Mn$_{2}$Au (space group P6$_{2}$22, #180); DFT (PBE); calculated band gap: 0.00 eV; vs lab value: Mn2Au (tetragonal I4/mmm): band gap 0 eV (metallic, no gap)
CsCa$_{4}$Bi$_{3}$ (space group P4/mmm, #123); r2SCAN+rVV10; formation energy from the elements: -0.88 eV atom⁻¹
TiFeAlC (space group P4/nmm, #129); r2SCAN meta-GGA; rigidity modulus: 113 GPa; Young modulus: 276 GPa
ScSbTe (space group P4/nmm, #129), spin polarisation off; r2SCAN meta-GGA; volume per atom: 25.6 A^3/atom
Na2Li3Si2H13 (space group P321); r2SCAN meta-GGA; net magnetization: 0.00 μ_B/atom
Li$_{4}$PtAs$_{2}$ (space group Pnnm, #58); r2SCAN meta-GGA; formation energy from the elements: -0.60 eV atom⁻¹
La$_{3}$Au$_{4}$Si$_{4}$ (space group Immm, #71); r2SCAN meta-GGA; formation energy from the elements: -0.74 eV atom⁻¹
ordered Mg$_{0.5}$Cd$_{0.5}$S (space group Pmc2$_{1}$, #26); r2SCAN+rVV10; formation energy from the elements: -1.22 eV atom⁻¹
FeO (space group P21/m); r2SCAN+U; net magnetization: 0.00 μ_B/atom
ordered Au$_{3}$Se$_{0.5}$S$_{1.5}$ (space group P1, #1), compare: mixture; DFT (PBE); DFT-PBE atomic volume: 26.42 A^3/atom; formation energy (DFT-PBE): -0.069 eV atom⁻¹
Co$_{3}$Ni (space group P4/mmm, #123); r2SCAN meta-GGA; calculated band gap: 0.00 eV
MnNbO$_{4}$ (space group P-1, #2); r2SCAN meta-GGA; net magnetization: 0.00 μ_B/atom
BaPd$_{2}$As$_{2}$ (space group C2/m, #12); r2SCAN meta-GGA; ρ: 7.77 g/cm3; E$_{coh}$: 4.02 eV atom⁻¹; total density of states (TDOS) at E$_{F}$: 0.45 per eV per atom
MnNiRhGe (space group F-43m); r2SCAN meta-GGA; formation energy from the elements: -0.38 eV atom⁻¹
c-boron phosphide; r2SCAN meta-GGA; ε$_{∞}$ (r2SCAN): 8.74; vs lab value: electronic permittivity 8.6 (zincblende)
BaSn(BO$_{3}$)$_{2}$ (space group R-3, #148); r2SCANh; net magnetization: 0.00 μ_B/atom
KYPb (space group Pnma, #62); HSE06 hybrid DFT; calculated band gap: 1.03 eV
LaMnSb2 (space group P4/nmm); r2SCAN meta-GGA; ρ: 6.78 g/cm3; energy relative to the most stable decomposition products: 27 meV atom⁻¹; E$_{coh}$: 3.92 eV atom⁻¹; total density of states (TDOS) at E$_{F}$: 0.22 per eV per atom
rock salt cobalt monohydride; r2SCAN meta-GGA; net magnetization: 0.00 μ_B/atom
ZrTi$_{4}$Be$_{2}$N$_{2}$ (space group I4/mmm, #139); r2SCAN meta-GGA; bulk modulus K: 163 GPa
N2S4O4 (space group P1), scheme: MBD, parts: molecules; PBE+MBD; average atomic volume from MBD-corrected PBE: 18.20 A^3/atom; lattice energy from PBE with many-body dispersion: 119.8 kJ mol⁻¹
tetragonal bismuthyl iodide; rev-vdW-DF2; ρ: 7.85 g/cm3; energy relative to the most stable decomposition products: -54 meV atom⁻¹; vs lab value: density 7.922 g/cm³
LiCrGeO$_{4}$ (space group P-4m2, #115); HSE06 hybrid DFT; formation energy from the elements: -2.09 eV atom⁻¹
BaZnAsH (space group P4/nmm, #129); DFT (PBE); net magnetization: 0.00 μ_B/atom
germanium (space group Im-3m, #229); r2SCAN meta-GGA; net magnetization: 0.00 μ_B/atom
Fe$_{7}$Pd$_{2}$Ga (space group Cmmm, #65); a learned potential, on a structure that the potential relaxed and DFT didn't; equilibrium volume V$_{0}$ from ML force field relaxation only (no DFT relaxation): 12.66 A^3/atom; formation energy from a machine-learning potential on its own relaxed structure without DFT relaxation: -0.062 eV atom⁻¹; ΔE$_{MLIP}$ vs. competing phases (MLIP-relaxed, not DFT-relaxed): 155 meV atom⁻¹
CsCu$_{2}$VSe$_{4}$ (space group Ama2, #40); r2SCAN meta-GGA; calculated band gap: 1.08 eV
Fe2ThUO6 (space group Pmc21); r2SCAN+U; rigidity modulus: 56 GPa; Young modulus: 151 GPa
V$_{2}$O$_{3}$(OH) (space group Pmc2$_{1}$, #26); r2SCAN+U; volume per atom: 9.7 A^3/atom
Rb$_{2}$CuInI$_{6}$ (space group I4, #79); r2SCAN+rVV10; net magnetization: 0.00 μ_B/atom
Rh$_{3}$Te$_{8}$ (space group R-3, #148); r2SCAN+rVV10; volume per atom: 24.5 A^3/atom
Rb$_{2}$LiInF$_{6}$ (space group Fm-3m, #225); r2SCAN meta-GGA; bulk modulus K: 47 GPa